Task: estimate the DFT-r2SCAN result for Ba2ScTaO6 (Pmm2) (-1.5% uniaxial strain along [100]).
Answer: volume 14.0 Å³/atom

Task: estimate the DFT-PBEsol result for Ba2AlNbO6 (P4/mmm).
Answer: volume 12.8 Å³/atom

Task: estimate the DFT-r2SCAN result for a sheet of Ga2SeS (remark: doubtful).
Answer: EA 3.71 eV

Task: estimate the LAK result for cubic AgPtW$_{6}$ (Pm$\bar{3}$) (remark: doubtful: it includes the strain energy of another functional's geometry).
Answer: formation energy per atom 0.44 eV atom⁻¹

Q: What does DFT-PBEsol give for tetragonal BaO$_{6}$SrTi$_{2}$ (P4mm) (biaxial ε$_{∥}$ = +3%, (001) plane) (remark: doubtful; without LO-TO splitting)?
A: The highest-frequency Γ mode without LO–TO splitting is 752 1/cm.

Q: What does CHGNet 0.3.0 (machine-learned potential) give for NiO (R-3m)?
A: The bulk modulus B$_{0}$ is 137 GPa.
In the lab, it shows a bulk modulus of 170.99 GPa (trigonal, single crystal, 296 K, isothermal, Hill average, ultrasonic pulse).

Task: estimate the revPBE result for rhombohedral NSiWZr (R3m).
Answer: density of states N(E) averaged over approximately E$_{F}$ ± 0.2 eV 0.610 states/eV per atom and mean magnitude of the group velocity on the Fermi surface 3.555 10⁵ m/s

Q: What does rev-vdW-DF2 give for tetragonal AsPRu$_{4}$ (P4mm)?
A: The density of states N(E) averaged over approximately E$_{F}$ ± 0.2 eV is 1.127 states/eV per atom.

Task: estimate the DFT-PBEsol result for FeGa2Te4 (P-42m) (+2% biaxial strain in the (001) plane) (remark: not the ground state).
Answer: lattice parameter a 5.968 Å, cell parameter along the c axis 5.829 Å, ρ 5.645 g cm⁻³, average nearest-neighbor distance 2.589 Å, shortest Fe–neighbor distance in the first coordination shell 2.560 Å and largest Fe–ligand distance in the first coordination shell 2.560 Å

Task: estimate the DFT-PBEsol result for rhombohedral N$_{8}$Si$_{3}$Zr$_{3}$ (R3).
Answer: hole effective mass m$_{h}$* harmonically averaged over directions 1.460 mₑ

Task: estimate the GFN1-xTB (tight binding) result for hexagonal MoS$_{4}$W (P$\bar{6}$m2) (uniaxial strain ε = -1% along [11$\bar{2}$0]) (remark: doubtful: it relaxed to a cell whose proportions differ from the given one's by over 8%).
Answer: volume 17.2 Å³/atom

Task: estimate the PBE+U result for orthorhombic F$_{7}$K$_{2}$MnNi (Imma).
Answer: largest atomic spin magnetic moment 3.810 μB

Task: estimate the revPBE result for CdTe.
Answer: electron band mass 0.07 mₑ
In the lab, CdTe (F-43m) shows an electron mass of 0.1 m_e (zincblende).

Q: What does DFT-PBE give for monoclinic PdPtSi$_{2}$ (P2$_{1}$/m) (biaxial ε$_{∥}$ = -3%, (010) plane)?
A: The density of states N(E) averaged over approximately E$_{F}$ ± 0.2 eV is 0.208 states/eV per atom.

Q: What does PW91 give for t-HfO$_{2}$ (biaxial ε$_{∥}$ = -2.4%, (001) plane)?
A: The computed direct gap E$_{g}$,dir is 4.869 eV.
Experimentally, unstrained HfO2 (phase not stated) has a smallest direct gap of 5.9 eV.

Q: What does HSE06@PBE give for cubic Ba$_{2}$BiO$_{6}$Sb?
A: The computed direct gap E$_{g}$,dir is 3.972 eV.

Task: estimate the WC result for trigonal CNbTa (P3m1).
Answer: density of states N(E) averaged over approximately E$_{F}$ ± 0.2 eV 0.301 states/eV per atom and mean magnitude of the group velocity on the Fermi surface 3.444 10⁵ m/s

Q: What does EAM (force field) give for tetragonal Fe$_{6}$NiPd (P4/mmm) (remark: doubtful: it relaxed to a cell whose proportions differ from the given one's by over 8%)?
A: The G$_{VRH}$ is 67.91 GPa, the E$_{VRH}$ is 179.9 GPa, the elastic constant C$_{11}$ is 293.2 GPa, the elastic constant C$_{12}$ is 75.26 GPa, the elastic constant C$_{13}$ is 148.4 GPa and the elastic constant C$_{33}$ is 210.1 GPa.

Task: estimate the DFT-PBEsol result for InTe (I4/mcm).
Answer: formation energy per atom -0.25 eV atom⁻¹
When it is measured, the formation enthalpy is -71.2 kJ/mol (298.15 K, direct synthesis in a calorimetric bomb).

Task: estimate the DFT-PBEsol result for cubic O$_{3}$W (Pm$\bar{3}$m) (biaxial ε$_{∥}$ = -1%, (110) plane).
Answer: softest optical mode frequency at q = 0 (negative if unstable) -266.6 1/cm

Task: estimate the SevenNet-0 (machine-learned potential) result for TaFe2 (Fd-3m) (remark: without LO-TO splitting).
Answer: highest-frequency Γ mode without LO–TO splitting 269 1/cm

Task: estimate the DFT-HSE06 result for GeBiSbTe4 (P2) (+2.4% biaxial strain in the (001) plane).
Answer: computed bandgap 0.34 eV
As measured, unstrained GeBiSbTe4 (trigonal, R-3m) has a band gap of 0.2 eV.

Task: estimate the WC result for CuAsTe2 (R-3m) (remark: doubtful).
Answer: mean magnitude of the group velocity on the Fermi surface 7.973 10⁵ m/s

Task: estimate the PBE+D3 result for monoclinic AlGa$_{3}$O$_{6}$ (Cm).
Answer: volume 10.5 Å³/atom

Task: estimate the PW91 result for trigonal GeSi$_{2}$ (P3m1).
Answer: volume 21.5 Å³/atom

Q: What does PET-OMAD-S (machine-learned potential) give for orthorhombic AsGaInP (Pmm2) (remark: without LO-TO splitting)?
A: The highest-frequency Γ mode without LO–TO splitting is 315 1/cm.

Q: What does DFT-PBE give for monoclinic S$_{8}$SnTiZr$_{2}$ (C2/m) (ordering with C2/m symmetry, 33% of pairs unlike)?
A: The energy per atom referenced to the C2/m-ordered phase with 67% unlike pairs is -19.72 meV/atom.

Q: What does DFT-PBEsol give for orthorhombic Hg$_{3}$Se$_{2}$SnTe$_{2}$ (Pmmm)?
A: The volume is 25.8 Å³/atom.

Task: estimate the PW91 result for Ta2N (P-31m).
Answer: density of states N(E) averaged over approximately E$_{F}$ ± 0.2 eV 0.348 states/eV per atom

Q: What does PET-MAD-S 1.6+D3(BJ) (machine-learned potential) give for tetragonal BiLaOS$_{2}$ (uniaxial strain ε = +1.5% along [110]) (remark: without LO-TO splitting)?
A: The highest-frequency Γ mode without LO–TO splitting is 494 1/cm.

Task: estimate the DFT-PBEsol result for Ti3W4 (Fmmm) (-0.8% uniaxial strain along [001]).
Answer: density of states N(E) averaged over approximately E$_{F}$ ± 0.2 eV 1.205 states/eV per atom

Q: What does DFT-PBE give for ReSe4V (No. 187) (on the lattice of MoReSe4)?
A: The density of states N(E) averaged over approximately E$_{F}$ ± 0.2 eV is 0.734 states/eV per atom, the spin polarization near the Fermi level is -7.49 % and the largest atomic spin magnetic moment is 0.897 μB.